Computed values

Ca5Lu5Co2Ni14GaSi3 (P-1); r²SCAN (remark: the magnetic order is undecided); net magnetic moment μ: 0.00 μB per atom
BaLa12Sn2TcO24 (R-3); HSE06; computed E_gap: 1.41 eV
Ti10Hg7N6 (#160), species: Hg, start: crystal; r²SCAN; releasable Hg content by mass: 71.4 %
Ba2SnB6S12 (#148); r²SCAN; mass per unit volume: 2.94 g/cm³; decomposition energy (negative if stable): 5 meV/atom; cohesive energy per atom: 4.73 eV/atom
SrGe (P212121), temperature: 300; r²SCAN; max. principal κL (300 K, BTE, r2SCAN): 2.01 W m-1 K-1; mean κ_lat at 300 K with no phonon–isotope scattering (r2SCAN phonon BTE): 1.65 W m-1 K-1; 4ph scattering rate Γ_4ph normalised by the total rate for heat-carrying modes at 300 K (BTE with r2SCAN force constants): 6.1 %; Λ50 at 300 K (phonon BTE, r2SCAN): 18.9 nm; lattice thermal conductivity κa at 300 K from r2SCAN BTE calculations: 1.14 W m-1 K-1; κph(300 K) parallel to b from the Peierls–Boltzmann equation at the r²SCAN level: 2.01 W m-1 K-1
TiO(NO3)2 (I212121); r2SCAN+U+rVV10; volume per atom: 12.5 Å³/atom
TaAg2Al5 (#51); r²SCAN; mass per unit volume: 6.84 g/cm³; decomposition energy (negative if stable): 88 meV/atom; cohesive energy per atom: 4.07 eV/atom; DOS at the Fermi level: 0.43 per eV per atom
SrW2O7 (#2); HSE06; computed E_gap: 3.96 eV
Ru3Pt2 (#166); r²SCAN; mass per unit volume: 16.18 g/cm³; decomposition energy (negative if stable): 25 meV/atom; cohesive energy per atom: 6.05 eV/atom; DOS at the Fermi level: 0.86 per eV per atom
AcSCl (F-43m), (110) surface, another cut; r2SCAN+rVV10; surface formation energy: 0.62 J m-2
Ni4TaW3O16 (#3); r²SCAN; volume per atom: 10.5 Å³/atom
CaV3O6 (#12); r²SCAN; mass per unit volume: 3.99 g/cm³; decomposition energy (negative if stable): 37 meV/atom; cohesive energy per atom: 6.12 eV/atom
Hf5AgSn3 (P63/mcm); r²SCAN; net magnetic moment μ: 0.00 μB per atom
Ba3W2O9 (#167); HSE06; volume per atom: 15.0 Å³/atom; vs expt.: volume 14.77 Å³/atom (diffraction)
Ca2HfZrO6 (#14); r²SCAN; volume per atom: 12.8 Å³/atom
Bi2Mg4O9 (#60); r²SCAN; volume per atom: 11.6 Å³/atom
MgNb3O6 (P-62m); r²SCAN; computed E_gap: 0.00 eV
LaMo6O12 (#87); HSE06; computed E_gap: 0.00 eV
Li3As4O12 (#2); r2SCAN+rVV10; mass per unit volume: 4.66 g/cm³; decomposition energy (negative if stable): 90 meV/atom; cohesive energy per atom: 4.24 eV/atom
Rb2CoTe3O12 (R-3m); r2SCAN+U; net magnetic moment μ: 0.00 μB per atom
ZnBeSe2 (#33); r²SCAN; volume per atom: 19.8 Å³/atom
(112)-oriented TaCoB surface (#62); r²SCAN; work function Φ: 4.60 eV
Ba12TiO8(O2)6 (#139); G₀W₀@r2SCAN; computed QP gap at the G0W0 level: 3.60 eV
(2-1-13)-oriented Ti3B4O6N4 surface (#149); r²SCAN; surface formation energy: 1.41 J m-2
CsW2O6 (#160); r²SCAN; ΔHf: -2.35 eV/atom
La8Ti7IrNb7WO48 (#1), start: r²SCAN; GW (G₀W₀@r2SCAN); computed E_gap: 2.36 eV
(001)-oriented La3Sb2N surface (#62); r2SCAN+rVV10; surface formation energy: 0.91 J m-2
OsZn2 (#194); r²SCAN; mass per unit volume: 12.69 g/cm³; decomposition energy (negative if stable): 244 meV/atom; cohesive energy per atom: 3.51 eV/atom; DOS at the Fermi level: 0.57 per eV per atom
CaTe (P63/mmc); r2SCAN+rVV10; mass per unit volume: 3.55 g/cm³; decomposition energy (negative if stable): 175 meV/atom; cohesive energy per atom: 4.11 eV/atom; vs expt.: CaTe (B1, Fm-3m): density 4.33 g/cm³; CaTe (Fm-3m): cohesive energy 662 kJ/mol (heats of formation)
LiSr3AlSb2Se2 (P2/m); DD-r2SCANH with spin-orbit coupling; DD-r2SCANH minimum direct gap minus fundamental gap: 0.07 eV
Ge2SiO6 (#136); HSE06; computed minimum direct energy gap: 4.82 eV; computed band gap in the presence of spin-orbit coupling: 4.82 eV; mass per unit volume: 5.68 g/cm³; decomposition energy (negative if stable): 74 meV/atom
Ga16BiAs15 (I-43m); r²SCAN; mass per unit volume: 5.47 g/cm³; decomposition energy (negative if stable): 13 meV/atom; cohesive energy per atom: 3.25 eV/atom